DFT results

formula & space group & system & theory & remark & highest zone-center phonon [cm-1] & measured \\
\hline
NbMoS₃Se & P3m1, No. 156 & uniaxial strain ∥ [112̄0]: +1.5% & r²SCAN+D3(BJ) & without LO-TO splitting & 423 & - \\
YZrZn₂ & Fm3̄m, No. 225 & - & rev-vdW-DF2 & without LO-TO splitting & 188 & - \\
LaTeF & P6₃/mmc, No. 194 & - & PET-MAD-S 1.6 (machine-learned potential) & without LO-TO splitting & 248 & - \\
Li₄CuNI₂ & Immm, No. 71 & - & DFT-PBEsol & without LO-TO splitting & 646 & - \\
Ag₂ZnSiO₄ & Pc, No. 7 & +1.5% (001) biaxial strain & PET-MAD-S 1.6 (machine-learned potential) & without LO-TO splitting & 900 & - \\
Na₂LaO₆I & R3̄, No. 148 & -2% (112̄0) biaxial strain & DFT-r2SCAN & without LO-TO splitting & 768 & - \\
LuTi₂Ga₄ & I4/mmm, No. 139 & +3.6% uniaxial deformation along [001], cell otherwise fixed & DFT-PBEsol & without LO-TO splitting & 279 & - \\
Ta₂Si & I4/mcm, No. 140 & ε_biax = +2.4% in the (110) plane, all other strains zero & PET-OMAD-S (machine-learned potential) & without LO-TO splitting & 368 & - \\
Ti₃AsN & P6₃/mmc, No. 194 & - & DFT-PBEsol & without LO-TO splitting & 817 & - \\
Ca₂Au & I4/mmm, No. 139 & - & optB88-vdW & without LO-TO splitting & 201 & - \\
AgCuTl₂S₄ & I4̄2m, No. 121 & +3.6% (001) biaxial strain & DFT (LDA) & without LO-TO splitting & 291 & - \\
2H-WTe2 & P63/mmc & - & r²SCAN+rVV10 & without LO-TO splitting & 246 & - \\
V₂ZnPd₅ & I4/mmm, No. 139 & - & DFT-r2SCAN & without LO-TO splitting & 242 & - \\
Hf₂GaC & R3̄m, No. 166 & uniaxial strain ∥ [112̄0]: -0.75% & DFT-r2SCAN & without LO-TO splitting & 600 & - \\
Sc₂Pd₂CuAu & Amm2, No. 38 & cell parameters taken from Sc₂Pd₂AgAu & PET-MAD-S 1.6 (machine-learned potential) & without LO-TO splitting & 231 & - \\
Cs2Sn2Cl5I & Amm2 & +2% biaxial strain in the (001) plane, other dimensions held & DFT-HSE06 & without LO-TO splitting & 267 & - \\
hexagonal diamond Sn & P63/mmc & -1.5% biaxial strain in the (0001) plane & DFT-r2SCAN & without LO-TO splitting & 198 & unstrained Sn (β-Sn, I41/amd): highest zone-centre phonon 132.5 cm⁻¹ (Γ5 mode, neutron scattering) \\
FeB2O4 & C2/c & - & DFT-HSE06 & not the ground state; doubtful: the run may have ended in a false, metastable or unconverged electronic or spin state; without LO-TO splitting & 1134 & - \\
RuRh₃Al₄ & Pmmm, No. 47 & - & DFT-HSE06 & without LO-TO splitting & 363 & - \\
PbSn4Se5 & R-3m & - & PET-OMat-S (machine-learned potential) & without LO-TO splitting & 156 & - \\
SrNi2Si2N & I4/mmm & - & DFT-HSE06 & without LO-TO splitting & 947 & - \\
V₂Se & P4/nmm, No. 129 & cell parameters taken from V₂Te & HSE06+D3(BJ) & without LO-TO splitting & 337 & - \\
HfZr₂S₂Se₄ & P3m1, No. 156 & +1.5% (0001) biaxial strain & PET-OMAD-S+D3(BJ) (machine-learned potential) & without LO-TO splitting & 319 & - \\
wurtzite CdS & P6₃mc, No. 186 & applied [0001]–[11̄00] shear of +2.25% & DFT-r2SCAN & without LO-TO splitting & 296 & CdS (F-43m): highest zone-centre phonon 246 cm⁻¹ (film, 4.1 nm, 100 K, in situ resonant Raman) \\
Hf₂TiCoV₄Ge₄ & Amm2, No. 38 & at p = 10 GPa & DFT-r2SCAN & without LO-TO splitting & 363 & - \\
ZnGa₂O₄ spinel & - & +3% uniaxial deformation along [110], cell otherwise fixed & SevenNet-0+D3(BJ) (machine-learned potential) & without LO-TO splitting & 645 & unstrained ZnGa2O4 (Fd-3m): highest zone-centre phonon 706 cm⁻¹ (powder, Raman) \\
Li2PtSn & F-43m & - & DFT-PBEsol & without LO-TO splitting & 387 & - \\
BaSrF2 & R-3m & -1.5% biaxial strain in the (0001) plane & DFT-PBEsol & without LO-TO splitting & 281 & - \\
In₆NP₄As & P3m1, No. 156 & at p = 2 GPa & PET-OMat-S (machine-learned potential) & without LO-TO splitting & 484 & - \\
KSrTlCl₆ & P312, No. 149 & - & DFT-r2SCAN & without LO-TO splitting & 241 & - \\
ScPtCoIn & F-43m & - & DFT-HSE06 & without LO-TO splitting & 241 & - \\
A15 V3Ge & Pm-3n & -1% uniaxial strain along [001] & HSE12s & without LO-TO splitting & 333 & - \\